DFT results

According to PBEsol, V3B4 (Immm) has a lattice constant a of 2.965 Å, a lattice constant b of 3.016 Å, a lattice constant c of 13.14 Å, a density of 5.541 g/cm³, a mean distance to the nearest neighbour of 1.949 Å and a shortest distance between two atoms of 1.725 Å. In the lab, it shows a = 2.982, b = 3.06, c = 13.225 Å (295 K, diffraction, on the paper's own axes) and a density of 5.43 g/cm³ (orthorhombic, theoretical density).
According to HSE06@PBE, the (010) surface of BaSeS (Cc) (4.9 Å film) has an electron affinity of 3.18 eV.
According to r2SCAN, B2 ScRu (Pm-3m) has a Poisson's ratio (Hill average) of 0.333, a longitudinal speed of sound in a polycrystal of 5.521 km/s, a transverse speed of sound in a polycrystal of 2.761 km/s and an elastic Debye temperature of 363.8 K.
At the RPBE level, the (001) PtGe2 surface (Pnnm) (11.7 Å film) shows a work function of 4.29 eV.
At the PBE level, the (11-20) HfWN2 surface (P-6m2) (4.4 Å film) shows a mean distance to the nearest neighbour of 2.103 Å, a distance between the film's outermost nuclei of 2.980 Å and a shortest distance between two atoms of 2.031 Å.
According to r2SCAN, Al2B3N5 (R3m) has a lattice constant a of 2.789 Å and a lattice constant c of 34.22 Å.
According to LDA, phosphorus replacing selenium (P_Se) (6-fold site) in Bi3Se4 (R-3m) (25% P) has a density of states within about 0.4 eV of the Fermi level of 0.046 states/eV per atom.
According to PBEsol, In6Ga6AsP2Sb9 (P1) has an energy of mixing from In2Ga2AsSb3 and In2Ga2PSb3 in the Cm structure of 0.093 meV/atom.
At the PBE level, the (11-20) ScAlO3 surface (R-3) (5.1 Å film) shows a computed smallest direct gap of 3.373 eV.
According to PET-OMAD-S+D3(BJ) (machine-learned potential), the (11-20) ordered Zn0.5Hg0.5Te surface (R3m) (9.0 Å film) has a surface energy of 0.43 J/m².
At the SevenNet-0 (machine-learned potential) level, a neutral indium-on-aluminum antisite (In_Al) in In2ScAlO6 (P-6m2) (40-atom cell, from the pure elements) shows a defect formation energy of 3.64 eV.
According to LDA, a nanosheet of CuGaSTe (Pm) (1 layer) has a density of states within about 0.2 eV of the Fermi level of 0.431 states/eV per atom.